crystal; symmetry; system; lab value; theory; result
Ni₅O₅·H₂O; P1̄, triclinic; -; -; r²SCAN+U+rVV10; "modulus of rigidity (G) 63 GPa; elastic modulus (E) 160 GPa"
copper indium telluride (Cu₅InTe₄); Cm, monoclinic; -; -; r²SCAN+rVV10; mean atomic volume 23 Å3/atom
mullite-type Bi₂Fe₄O₉(100); -; -; -; r2SCAN; ionisation energy 4.1 eV
tantalum germanide (Ta₄Ge); P2₁/m, monoclinic; -; -; r2SCAN; calculated Eg 0.0 eV
silver scandium molybdenum oxide (AgScMoO₅); Pna2₁, orthorhombic; -; -; r2SCAN; formation energy -2.3 eV per atom
berlinite (AlPO4); P3121; -; -; r²SCAN, harmonic; "lowest Γ-point optical phonon frequency (r2SCAN, negative if imaginary) 50 cm-1; largest vibrational wavenumber at the Brillouin-zone centre (r2SCAN, LO shift omitted) 1229 cm-1; softest cell-doubling zone-boundary phonon in r2SCAN (imaginary frequencies given as negative) 43 cm-1; largest-magnitude imaginary frequency in the r2SCAN phonon spectrum (shown as negative, 0 if none) 0 cm-1; maximum phonon frequency (r2SCAN) 1245 cm-1; mean vibrational frequency from the r²SCAN functional 551 cm-1"
BiOF; P2₁3, cubic; -; -; r2SCAN; formation energy -1.9 eV per atom
CaAgCoF6; P212121; -; -; r²SCAN+U; net magnetization 0.0 μB per atom
Li₄Mg₂CdNb₂S₉; C2/m, monoclinic; -; -; r2SCAN; "largest atom-resolved magnetic moment 0.58 μB; saturation magnetic polarisation Js 0.00 T; energy gain of the FM state over the most stable alternative spin configuration -26.4 meV per magnetic atom"
niobium vanadium oxide (Nb₂VO₇); P2₁/c, monoclinic; -; -; r²SCAN+U+rVV10; "largest atom-resolved magnetic moment 0.76 μB; saturation magnetic polarisation Js 0.00 T; energy gain of the FM state over the most stable alternative spin configuration -6 meV per magnetic atom"
intermetallic ScMn₄Ga₈; I4/mmm, tetragonal; double counting: fixed, bands: pbesol, kelvin: 600; -; PBEsol+DMFT at 600 K with a fixed double counting, paramagnetic; "calculated paramagnetic-phase band gap from dynamical mean-field theory 0.0 eV; largest dynamically screened local magnetic moment along a single axis in the paramagnetic phase (DMFT) 2.05 μB; largest DMFT instantaneous on-site magnetic moment (z component) 2.70 μB"
Bi6Po2Te4Se3; C2/m; -; -; rev-vdW-DF2; formation energy -0.3 eV per atom
bismuth platinum oxide (BiPt₂O₄); I4₁/a, tetragonal; -; -; a Pourbaix diagram (r²SCAN, with tabulated energies of ions and oxides); "atomic fraction lost to dissolution or gas evolution at pH 1 and 0.8 V (excluding O and H) 33 %; volume of oxygen-bearing solid decomposition products relative to the original volume at 0.8 V and pH 1 0.0; thermodynamic driving force for aqueous decomposition at pH 1 and a potential of 0.8 V 0.12 eV per atom"
CuAsF₅; P2₁/m, monoclinic; -; -; r²SCAN+rVV10; formation energy -1.9 eV per atom
Cu₃Ge₂Sb₅; R3̄m, rhombohedral; -; -; r²SCAN+rVV10; formation energy 0.0 eV per atom
chalcopyrite AgInS₂; I4̄2d, tetragonal; -; volume 24.16 Å³/atom (diffraction); r²SCAN+rVV10; mean atomic volume 24 Å3/atom
Lu2MnFeO6; P21/c; -; -; r2SCAN; net magnetization 0.4 μB per atom
lead fluoride (PbF₂); I4₁/amd, tetragonal; -; -; r2SCAN; net magnetization 0.0 μB per atom
barium iron titanium oxide (BaFe₂TiO₆); C2/c, monoclinic; -; -; r²SCAN+U; formation energy -2.5 eV per atom
lead titanium vanadium oxide (Pb₂TiVO₆); I4mm, tetragonal; -; -; r²SCAN+rVV10; formation energy -2.4 eV per atom
strontium copper technetium oxide (Sr₇Cu₄Tc₆O₂₁); P1̄, triclinic; -; -; r²SCAN+U; net magnetization 0.0 μB per atom
Y₂ZrGeTe₆; Pmn2₁, orthorhombic; -; -; r²SCAN+rVV10; formation energy -1.1 eV per atom
LaNiInRuO₆; P2/c, monoclinic; -; -; r²SCAN+U; "density 7.07 g cm⁻³; signed distance to the hull of all other phases (positive above) 72 meV per atom"
magnesium manganese molybdenum oxide (MgMn₂MoO₆); P1, triclinic; -; -; r²SCAN+U; "density 4.94 g cm⁻³; signed distance to the hull of all other phases (positive above) 48 meV per atom"